First-principles data

1. ZnSiAsP [I2_12_12_1], temperature: 300: hybrid DFT (HSE06) κ_L along c at 300 K (HSE06, phonon BTE) 19.12 W/mK
2. RbMn2Te4 [P2/m]: r²SCAN+DMFT at 600 K with a fixed double counting, paramagnetic, with an assumed rate for phonons ρ_DMFT(600 K) 297 uOhm cm
3. Ti8Al4CN3 [P-3m1], (01-11) surface: DFT (r2SCAN) surface energy γ 2.04 J m-2
4. Sc6Al2N [Fm-3m]: r²SCAN, with a core hole average Sc 2p3/2 core-electron binding energy (CEBE) in the core-hole approach 398.38 eV, maximum Sc 2p3/2 BE difference between sites 0.00 eV
5. Ag2V2O7 [C2/c]: r²SCAN+U incompressibility 56 GPa
6. InGeSe [R-3m], temperature: 300, grain: 20: HSE06+D3 κ_L along c at 300 K (HSE06, phonon BTE) 2.76 W/mK
7. SmZnAsO [P4/nmm], (102) surface plane: DFT (r2SCAN) (remark: 4f levels left out) VBM depth below vacuum 3.88 eV
8. kagome Fe3Sn2: DFT (r2SCAN) formation energy 0.07 eV per atom
9. Zr5Ge4 [P4_12_12], (100) surface plane: DFT (r2SCAN) vacuum work function 3.96 eV
10. Sn3Se4 [R-3m]: DFT (r2SCAN) theoretical density 5.85 g/cc, energy relative to the most stable decomposition products 44 meV atom⁻¹, cohesive energy (E_coh) 3.24 eV per atom, total DOS at the Fermi energy 0.37 per eV per atom
11. Hf4N3 [R3m], (10-14) surface plane: DFT (r2SCAN) surface energy γ 2.05 J m-2
12. pyrochlore Y2Pt2O7, (110) surface plane: DFT (r2SCAN) VBM depth below vacuum 4.27 eV
13. ZnBe2Se3 [Cc]: an independent-particle absorption spectrum (r²SCAN+rVV10, shifted to G0W0's gap) V_d 25.7, static birefringence Δn (IPA) 0.016, spread of the absorption onset energy E_onset between polarisations 0.05 eV, static refractive index in the independent-particle approximation 2.33, high-frequency dielectric constant ε_∞ in the independent-particle approximation 5.42, calculated absorption onset relative to the band gap 0.62 eV
14. Cd2AuGaSe4 [Cm]: hybrid DFT (HSE06) N_v*K* (electrons, HSE06) 1.2, HSE06 electron effective mass along the lightest direction 0.05 m_0, largest principal electron effective mass (HSE06) 0.31 m_0, min[E_CB2(k) − E_CB1(k)] for k near the CBM (HSE06) 1.59 eV, assured electron complexity factor (HSE06) 1.2, assured m*_DOS,e (HSE06) 0.11 m_0
15. Ni2InO4 [Fd-3m], (210) surface: DFT (r2SCAN) surface energy γ 1.38 J m-2
16. ZnInAsSe [R3m]: hybrid DFT (HSE06) calculated smallest direct gap 1.03 eV
17. BaGa2Se4 [Cccm], (131) surface plane: r²SCAN+rVV10 surface energy γ 0.49 J m-2
18. KSn3As3 [Pnma], temperature: 300, mass of: K, mass: 85.5: Boltzmann equation in r²SCAN+rVV10, with K's mass set to 85.5 coherence fraction κ_C/(κ_P + κ_C) at 300 K from r2SCAN BTE calculations with one element's mass modified 6.59 %, four-phonon contribution to the total scattering rate of heat-carrying phonons at 300 K with one element's mass modified (BTE, r2SCAN) 14.6 %, mean free path above which phonons carry half of the heat at 300 K (Boltzmann transport equation, r²SCAN, altered mass for one element) 14.3 nm, κ_L along a at 300 K (BTE, r2SCAN, one element's mass modified) 0.73 W/mK, r2SCAN lattice thermal conductivity κ_lat in the b direction at 300 K from the Boltzmann transport equation with one element's mass altered 2.86 W/mK, c-axis lattice thermal conductivity at 300 K from the Boltzmann transport equation in r2SCAN with the atomic mass of one element altered 0.36 W/mK
19. GdCuO3 [R-3c]: r²SCAN+U, with HSE06's ε∞ maximum zone-center phonon frequency with LO-TO splitting 663 1/cm, greatest of the three principal refractive indices 3.15
20. B3 CaSe: DFT (r2SCAN) optical dielectric constant calculated with r2SCAN 3.64 [experimental value: CaSe (rock-salt, Fm-3m): electronic permittivity = 5.1]
21. ordered PbTe0.5Se0.5 [R-3m]: hybrid DFT (HSE06) calculated smallest direct gap 1.00 eV [experimental value: PbTe0.5Se0.5 (alloy, Fm-3m): band gap = 0.3 eV (300 K, optical gap)]
22. LaSnGe [Cmcm]: r²SCAN+rVV10 average volume per atom 27.1 A^3/atom
23. AsIO5 [C2/c], wavelength: 248, thickness: 2000, diameter: 80, bias: 5, gap: HSE06, bands: semilocal: a photodiode's simulation (drift-diffusion, with HSE06's gap and AMSET on r²SCAN's bands) photodiode cut-off frequency 1.40 GHz, quantum efficiency under 248 nm illumination 100 %, efficiency-bandwidth product 1.40 GHz, saturation current density J_sat 223.9 A/cm²
24. Cu3SiO4 [Cccm]: r²SCAN+U shear modulus G 24 GPa, E-modulus 67 GPa